Simulation summary

We ran PBE on the (11-20) surface of hexagonal Ag2GaSn [No. 187] (slab thickness = 4.8 Å) and found that its average DOS within approximately ±0.2 eV of the Fermi level is 0.442 states/eV per atom.

We ran PBE on the (1 0 0) surface of orthorhombic Ni2GaSb [No. 31] (slab thickness = 7.3 Å) and found that its average DOS within approximately ±0.2 eV of the Fermi level is 0.748 states/eV per atom.

When the (0 0 1) surface of orthorhombic W2Mo [No. 69] (slab thickness = 20.2 Å) is calculated with PBE, the average DOS within approximately ±0.2 eV of the Fermi level is 0.621 states/eV per atom.

We ran PBE on the (11-20) surface of rhombohedral TiCrC2 [No. 166] (slab thickness = 5.9 Å) (remark: doubtful) and found that its average DOS within approximately ±0.2 eV of the Fermi level is 0.577 states/eV per atom.

When the (1 0 0) surface of monoclinic RuCuAl4 [No. 11] (slab thickness = 4.1 Å) is calculated with PBEsol, the average DOS within approximately ±0.2 eV of the Fermi level is 0.745 states/eV per atom.

We ran PBEsol on the (100) surface of CoPdGe2 [P21] (9.5 Å film) and found that its average DOS within approximately ±0.2 eV of the Fermi level is 0.716 states/eV per atom.

We ran PBE on the (10-11) surface of hexagonal TiCo6Ge6 [No. 191] (slab thickness = 7.6 Å) and found that its average DOS within approximately ±0.2 eV of the Fermi level is 0.824 states/eV per atom.

When the (10-10) surface of trigonal Hf2ZrCN2 [No. 164] (slab thickness = 8.4 Å) is calculated with PBE, the average DOS within approximately ±0.2 eV of the Fermi level is 0.328 states/eV per atom.

We ran rVV10 on L10 CoPt [No. 123] and found that its average DOS within approximately ±0.2 eV of the Fermi level is 1.110 states/eV per atom, its average electron speed at the Fermi level is 3.876 10⁵ m/s, its spin polarisation of the electronic states near the Fermi level is -62.37 % and its maximum site-projected spin moment is 1.850 μB. In the lab, it shows an ordered moment of 1.7 μB (for Co, on a powder).

When a (10-10) film of SnCu (about 11 Å thick) is calculated with r2SCAN+rVV10 (remark: doubtful), the average DOS within approximately ±0.2 eV of the Fermi level is 0.447 states/eV per atom.

We ran LDA on trigonal TiPd2Te4Se2 [No. 156] and found that its average DOS within approximately ±0.2 eV of the Fermi level is 0.527 states/eV per atom.

When the (1 0 1) surface of tetragonal TiV4Si3 [No. 140] (slab thickness = 4.2 Å) is calculated with LDA, the average DOS within approximately ±0.2 eV of the Fermi level is 0.976 states/eV per atom.